First-principles data

Task: estimate the DFT (r2SCAN) result for AuAgIn [F-43m].
Answer: a-axis lattice constant 6.432 Å, ρ 10.47 g/cm^3 and average distance from each atom to its closest neighbor 2.785 Å

Task: estimate the PET-MAD-S 1.6 (machine-learned potential) result for 3C-germanium carbide.
Answer: total energy with respect to the R3m structure -5.37 meV atom⁻¹

Q: What does HISS give for Ag10InSn [C2/m]?
A: The near-Fermi-level density of states (DOS, window half-width ≈ 0.4 eV) is 0.216 states/eV per atom.

Q: What does DFT-PBEsol give for Ti3MgC [Pm-3m]?
A: The volume per atom is 15 Å³ per atom.

Task: estimate the hybrid DFT (HSE06) result for Cr6N [P-31m].
Answer: computed bandgap 0.0 eV

Task: estimate the M11 result for Al2STe2 [Imm2].
Answer: computed bandgap 7.8 eV

Q: What does vdW-DF-cx give for YNi2Ga2C [P4/mmm]?
A: The near-Fermi-level density of states (DOS, window half-width ≈ 0.2 eV) is 0.447 states/eV per atom.

Task: estimate the hybrid DFT (HSE06) result for ordered MnAlSi0.75Ge0.25 [I4mm] (remark: doubtful).
Answer: enthalpy of formation -0.1 eV atom⁻¹

Q: What does DFT-PBEsol give for BeCd2O3 [Imm2] (-1.6% biaxial strain in the (001) plane)?
A: The volume per atom is 12 Å³ per atom.

Task: estimate the DFT-PBEsol result for CdAgCu [I4mm] (remark: doubtful).
Answer: Fermi-surface average of v_F 12.44 10⁵ m/s

Q: What does DFT (r2SCAN) give for ordered Ba0.5Sr0.25Ca0.25S [Cmmm]?
A: The enthalpy of formation is -2.4 eV atom⁻¹.

Q: What does DFT (r2SCAN) give for W2Mo4RuCu [Pmmm]?
A: The ρ is 12.66 g/cm^3, the average distance from each atom to its closest neighbor is 2.531 Å, the a-axis lattice constant is 4.899 Å, the b lattice parameter is 4.915 Å, the cell parameter along the c axis is 4.989 Å and the Cu-site bond length averaged over the 12 nearest neighbours is 2.757 Å.

Q: What does GFN1-xTB (tight binding) give for In2GaP3 [Cmc21]?
A: The VRH shear modulus G is 30.49 GPa, the Hill-averaged Young's modulus is 80.06 GPa, the Poisson's ratio (Voigt–Reuss–Hill average) is 0.313, the estimated Vickers hardness (empirical correlation) is 4.604 GPa, the polycrystalline longitudinal sound velocity is 5.059 km s⁻¹ and the S-wave velocity of the polycrystalline material is 2.641 km s⁻¹.

Q: What does PET-OMAD-S (machine-learned potential) give for MgCd2S3 [P-3m1] ((0001) biaxial strain, ε = -0.5%)?
A: The E(ε) − E(0) is 0.402 meV atom⁻¹ and the mean in-plane normal stress in the tension-positive convention is -0.684 GPa.

Task: estimate the DFT-PBEsol result for NaRuF6 [R-3] (+1% biaxial strain parallel to (0001), zero out-of-plane strain) (remark: doubtful: it relaxed to a cell whose proportions differ from the given one's by over 8%).
Answer: maximum atom-resolved spin moment 1.722 Bohr magnetons, E(ε) − E(0) 0.064 meV atom⁻¹ and mean in-plane normal stress in the tension-positive convention 0.090 GPa

Task: estimate the hybrid DFT (HSE06) result for ordered GaP0.25As0.25Sb0.5 [Pmm2] (+1.5% [010] uniaxial strain, lateral dimensions fixed).
Answer: computed bandgap 0.6 eV

Q: What does DFT (r2SCAN) give for BiSbV2O8 [P2]?
A: The computed bandgap is 2.7 eV.

Task: estimate the DFT-PBEsol result for Mg3VO4 [P2/c].
Answer: maximum atom-resolved spin moment 2.012 Bohr magnetons

Q: What does DFT-PBEsol give for Ag3Al5 [Cmm2]?
A: The softest optical mode frequency at q = 0 (negative if unstable) is 63.73 1/cm, the λ is 0.426 and the electron MFP at room temperature is 11.36 nm.

Q: What does DFT-PBEsol give for Sc6Sn2N [P-3m1]?
A: The room-temperature resistivity is 63 μΩ-cm.

Q: What does DFT (r2SCAN) give for PbGe2Si2 [R3m]?
A: The volume per atom is 25 Å³ per atom.

Task: estimate the HISS result for PtTe2 [Pnnm].
Answer: softest optical mode frequency at q = 0 (negative if unstable) 36.06 1/cm

Q: What does rSCAN give for HfNbNi [P4/nmm]?
A: The near-Fermi-level density of states (DOS, window half-width ≈ 0.4 eV) is 0.790 states/eV per atom.

Q: What does DFT (r2SCAN) give for ordered In0.4Al0.6N [R-3m] ([11-20] axis strained uniaxially by +2%)?
A: The E(ε) − E(0) is 4.296 meV atom⁻¹ and the σ (uniaxial, tension positive) is 6.976 GPa.

Task: estimate the DFT-PBEsol result for W2AlRh [Pmm2].
Answer: softest optical mode frequency at q = 0 (negative if unstable) -42.62 1/cm

Task: estimate the AM05 result for NiAs-type magnesium telluride.
Answer: static k value 19
Measurements on MgTe (β, wurtzite, P63mc) find a static permittivity of 6.1.

Task: estimate the hybrid DFT (HSE06) result for Ba3Sr4O7 [Immm].
Answer: computed bandgap 3.9 eV

Task: estimate the DFT (r2SCAN) result for Na6In2As3P [Cm] (remark: doubtful).
Answer: relative permittivity ε_r (electronic contribution, averaged over directions) 7.546 and zero-frequency electronic refractive index (directional average) 2.747

Q: What does DFT (r2SCAN) give for calcium stannate [R-3] ((0001) biaxial strain, ε = +1%)?
A: The a-axis lattice constant is 5.557 Å, the cell parameter along the c axis is 15.17 Å, the ρ is 5.078 g/cm^3, the average distance from each atom to its closest neighbor is 2.112 Å, the distance from oxygen to the closest atom in its first coordination shell is 2.065 Å and the longest O–X distance (X = first-shell neighbor) is 2.463 Å.
When unstrained CaSnO3 (R-3) is measured, a = 5.487, c = 15.287 Å (diffraction). When unstrained CaSnO3 (perovskite type, Pnma) is measured, the density is 5.572 g/cm³ (X-ray cell volume).

Task: estimate the r2SCAN+SOC result for Na3Sr3AsSb2 [P-62m] (pressure: 6 GPa).
Answer: computed bandgap 1.3 eV

Q: What does r2SCAN0 give for Al3P2Sb [P3m1] ([11-20] axis strained uniaxially by -1.6%)?
A: The computed bandgap is 1.5 eV.

Q: What does hybrid DFT (HSE06) give for SnPb3 [P-4m2]?
A: The volume per atom is 40 Å³ per atom.